1. tetragonal LaBiTe in P4/nmm: r2SCAN+rVV10 cell volume per atom 32.5 A^3/atom
2. trigonal Lu2O2Te in P-3m1: r2SCAN meta-GGA D_calc 9.41 g/cm3
3. tetragonal LiSc2O3 in I4_1/amd: r2SCAN, with faces that a learned potential relaxed and DFT didn't nanoparticle formation energy ΔEf at a size of 5 nm, using slab models relaxed only with a machine-learned interatomic potential -3.096 eV/atom
4. InGaS2 in P63mc: HSE06 hybrid DFT computed bandgap 1.97 eV
5. tetragonal KBC4N4 in I4_1/a: r2SCAN meta-GGA total magnetic moment per atom 0.00 μ_B/atom
6. tetragonal Y2Au2Cd in P4/mbm: r2SCAN meta-GGA total magnetic moment per atom 0.00 μ_B/atom
7. orthorhombic Cs2Ni3Se4 in Fmmm: r2SCAN meta-GGA cell volume per atom 27.2 A^3/atom
8. φ-AgIn2 in I4/mcm: r2SCAN meta-GGA cell volume per atom 22.4 A^3/atom; vs expt.: volume 22.17 Å³/atom (diffraction)